Benchmark for NbP2O7 (Pa-3)

Lattice constant a. Measurements give 8.083 Å (diffraction). Calculations give 8.354 Å with DFT (PBEsol).